With LDA+U, we obtain for arsenopyrite-type FeAsTe a computed band-gap energy of 0.94 eV.

Calculations on SiSn3O8 in C2/m with DFT (r2SCAN) (remark: without LO-TO splitting) yield a highest Γ-point phonon frequency of 807 1/cm.

Calculations on α2-Ti3Al with hybrid DFT (HSE06) yield a computed band-gap energy of 0.00 eV. Experimentally, it has a band gap of 0 eV (metallic, no gap).

Calculations on rubidium gold iodide (Rb2AuI) in Fm-3m with SevenNet-l3i5 (machine-learned potential) yield a wavenumber of the lowest-lying optical phonon at the Brillouin zone centre (negative if imaginary) of 33.05 1/cm.

Calculations on calcium scandium oxide (CaSc2O4) in Fd-3m with r2SCAN0 yield a computed band-gap energy of 6.70 eV.

With hybrid DFT (HSE06), we obtain for gold gallium selenide (AuGaSe2) in P4_2/m an atomic volume of 34.1 Å3/atom.

Calculations on Lu6TeS12 in R-3 with rev-vdW-DF2 (remark: doubtful) yield a mean density of states in a window of roughly ±0.4 eV centred on EF of 0.284 states/eV per atom.

With N12, we obtain for rubidium lithium yttrium iodide (Rb2LiYI6) in Fm-3m (on the lattice of Cs2LiYI6) a computed band-gap energy of 3.01 eV.

Calculations on AlB3P2As2 in P3m1 with HSEsol yield a Debye temperature derived from elastic moduli of 648.5 K.

Calculations on indium manganese gallium fluoride (InMnGaF6) in P312 (-1.5% biaxial strain in the (0001) plane) with GW (G₀W₀@r2SCAN) yield a computed band-gap energy of 6.05 eV.

With vdW-DF3-opt1, we obtain for intermetallic Zr2MoMg in P4/mmm (remark: doubtful: it includes the strain energy of another functional's geometry) an enthalpy of formation of -0.01 eV per atom.

With DFT-PBEsol, we obtain for strontium mercury oxide (Sr2HgO3) in R-3m (remark: without LO-TO splitting) a highest Γ-point phonon frequency of 666 1/cm.

With MACE-MPA-0 (machine-learned potential), we obtain for vanadium boride (V2B3) in Cmcm (+1% biaxial strain in the (001) plane) an atomic volume of 8.5 Å3/atom. As measured, unstrained V2B3 (Cmcm) has a volume of 8.41 Å³/atom (diffraction).

With DFT-PBEsol, we obtain for InGa4N4Sb in R3m (remark: doubtful) a mean density of states in a window of roughly ±0.2 eV centred on EF of 0.140 states/eV per atom.

Calculations on ordered Hf0.5Zr0.5Zn in P4mm with hybrid DFT (HSE06) yield an enthalpy of formation of -0.16 eV per atom.

With r2SCAN+D3(BJ), we obtain for WNb3SSe7 in P3m1 an enthalpy of formation of -0.92 eV per atom.

With mTASK, we obtain for ordered Mg0.25Cd0.25Zn0.5Te in P-4m2 a hole effective mass (harmonic mean over directions) of 0.361 mₑ.

With r2SCAN+rVV10, we obtain for zirconium titanium tantalum nitride (ZrTi2TaN4) in P2/m a mean density of states in a window of roughly ±0.2 eV centred on EF of 0.412 states/eV per atom.

With BEEF-vdW, we obtain for intermetallic Sc2ZnAl3 in R-3m an enthalpy of formation of -0.46 eV per atom.

With AM05, we obtain for intermetallic HfAuAg in I4mm a mean density of states in a window of roughly ±0.2 eV centred on EF of 0.508 states/eV per atom and a mean Fermi velocity ⟨vF⟩ of 2.349 10⁵ m/s.

Calculations on Hg2Cu3S3Te2 in R3m with DFT (r2SCAN) yield a wavenumber of the lowest-lying optical phonon at the Brillouin zone centre (negative if imaginary) of 16.54 1/cm.

With DFT-PBEsol, we obtain for titanium copper antimonide (TiCu2Sb) in P4/mmm an intrinsic resistivity at 300 K of 16.8 uOhm cm.

Calculations on strontium lead selenide (SrPb5Se6) in C2/m (at 1.5 GPa) with hybrid DFT (HSE06) yield a wavenumber of the lowest-lying optical phonon at the Brillouin zone centre (negative if imaginary) of 47.96 1/cm.

Calculations on B5N4P in I-4 with hybrid DFT (HSE06) yield a computed minimum direct band gap of 4.902 eV.

Calculations on Ba2H2O2ClBr in P3m1 with hybrid DFT (HSE06) yield a computed band-gap energy of 5.85 eV.

Calculations on Rh4As4SeS3 in R3 with DFT-PBEsol yield an aggregate compressional wave velocity VP of 6.216 km/s, a polycrystalline transverse sound velocity of 3.586 km/s and a Debye temperature derived from elastic moduli of 467.8 K.

With DFT-PBEsol, we obtain for intermetallic Sc2LiGa3 in P3m1 an enthalpy of formation of -0.52 eV per atom.

With r2SCAN+D4, we obtain for cesium potassium selenide (CsKSe) in R-3m a computed minimum direct band gap of 2.503 eV.

Calculations on intermetallic SrLaCdIn in F-43m with DFT-PBEsol yield a C44 of 32.00 GPa, an intraband plasma frequency ωp (isotropic average) of 2.965 eV, a direction-averaged ρλ of 26.29 10⁻¹⁶ Ω m², a ν (Hill average) of 0.269, an aggregate compressional wave velocity VP of 3.405 km/s and a polycrystalline transverse sound velocity of 1.915 km/s.

Calculations on HgBr3 in C2 with DFT (LDA) yield a computed minimum direct band gap of 1.936 eV.

With optB88-vdW, we obtain for ordered Ga0.6Al0.4As0.2Sb0.8 in Imm2 a computed minimum direct band gap of 0.293 eV.

With hybrid DFT (HSE06), we obtain for NiAs-type SnCu (+1% biaxial strain in the (0001) plane) a mean density of states in a window of roughly ±0.2 eV centred on EF of 0.266 states/eV per atom, a mean Fermi velocity ⟨vF⟩ of 13.40 10⁵ m/s, a total energy per atom referenced to zero strain of 2.154 meV/atom and an average of the two in-plane principal stresses (tension taken as positive) of 1.794 GPa.